| formula | space group | system | functional | remark | result | experimental value |
|---|---|---|---|---|---|---|
| SiSe2 | P6322 | - | HSE | - | V/N 33.8 Å3/atom | SiSe2 (Ibam): volume = 28.28 Å³/atom (diffraction) |
| Hg3MgSTe3 | R3m | - | TPSSh | - | computed energy gap 0.00 eV | - |
| NbHf3C2Si2 | P-3m1 | P-3m1 ordering, 17% unlike pairs | PET-MAD-S 1.6 (machine-learned potential) | - | incompressibility 160 GPa | - |
| Al6AgRhRu2 | Amm2 | - | r²SCAN | - | formation enthalpy -0.62 eV per atom | - |
| PbAg2BaSi | I4mm | - | GGA-PBEsol | - | formation enthalpy -0.26 eV per atom | - |
| Y3ScGeBiSe2 | Pm | - | optB88-vdW | - | formation enthalpy -1.44 eV per atom | - |
| TaN | P63mc | - | LDA | doubtful: it includes the strain energy of another functional's geometry | energy per atom referenced to the WC-type structure 470.9 meV atom⁻¹ | - |
| In2AlMnCa | P4/mmm | lattice fixed to that of BaMnAlIn2 | PBEsol+SOC | doubtful: the run may have ended in a false, metastable or unconverged electronic or spin state | magnetization M 0.21 Bohr magnetons per atom | - |